Crystal & Space group & System & Theory & Remark & Result & lab value \\
\hline
Ag₃Ni₃Sn₂ & P4mm, #99 & - & DFT (PBEsol) & - & density of states within about 0.2 eV of the Fermi level 0.615 states/eV per atom & - \\
antimony oxybromide & - & free-standing 2D crystal & hybrid DFT (HSE06) & - & computed band gap 2.43 eV & - \\
GeSi2C2Sn & Imm2 & +0.5% uniaxial strain along [010] & DFT (PBEsol) & - & longest distance from Ge to its first shell of neighbours 2.461 Å; mean transverse strain -0.094 % & - \\
ordered CdS₀.₅Se₀.₅ & P4/mmm, #123 & initial space group P4/mmm & DFT (PBEsol) & - & lattice constant a 3.907 Å; lattice constant c 5.528 Å; density 6.609 g/cm³; mean distance to the nearest neighbour 2.763 Å; shortest distance from Cd to another atom 2.763 Å & - \\
Al₂NiTi & Pmc2₁, #26 & - & EAM (force field) & without LO-TO splitting & highest zone-center phonon 318 cm⁻¹ & - \\
cubic Laves phase Ir₂Y & - & - & DFT (PBEsol) & - & volume 17.5 Å³ per atom & volume = 17.75 Å³/atom (diffraction) \\
CdI2-type magnesium bromide & - & - & HSE06@PBE & - & computed band gap 5.55 eV & band gap = 8.2 eV \\
NiPtZr₂ & Amm2, #38 & -1.5% equibiaxial strain in (001) & DFT (PBEsol) & - & density of states within about 0.2 eV of the Fermi level 0.581 states/eV per atom; mean Fermi velocity 3.502 10⁵ m/s; energy relative to the unstrained cell 6.757 meV/atom; mean in-plane stress, positive in tension -4.130 GPa & - \\
ordered Ge₀.₉Si₀.₁ & R3m, #160 & ε_biax = +2.4% in the (0001) plane, all other strains zero & Tersoff (force field) & - & energy relative to the unstrained cell 15.19 meV/atom; mean in-plane stress, positive in tension 4.303 GPa & - \\
hexagonal close-packed nickel & - & - & DFT (PBE) & - & volume 10.9 Å³ per atom & Ni (Fm-3m): volume = 10.94 Å³/atom (diffraction) \\
GeN₄Si₂ & P2₁/m, #11 & under uniaxial strain of +1% in the [100] direction & PET-OMat-S (machine-learned potential) & - & volume 11.3 Å³ per atom & - \\
FeInNP & Pmm2, #25 & ε_biax = +3% in the (001) plane, all other strains zero & DFT (PBEsol) & - & mean distance to the nearest neighbour 2.047 Å; shortest distance from Fe to its first shell of neighbours 1.884 Å; longest distance from Fe to its first shell of neighbours 1.884 Å & - \\
C₂SiW & P6₃mc, #186 & - & DFT (PBE) & - & lowest optical phonon at the zone centre (negative if imaginary) 60.05 cm⁻¹ & - \\
Ge5Si9 & R3m & +3% biaxial strain in the (10-10) plane & GFN1-xTB (tight binding) & doubtful: the gap is so narrow that the bands may be crossed or inverted & computed smallest direct gap 0.610 eV & - \\
Ge2Sc2Te5 & P-3m1 & - & DFT (LDA) & doubtful: it includes the strain energy of another functional's geometry & formation energy -0.63 eV per atom & - \\
Cr₂I₂OS & Pmm2, #25 & under 3 GPa pressure & DFT (r2SCAN) & - & largest spin moment on one atom 3.084 μB & - \\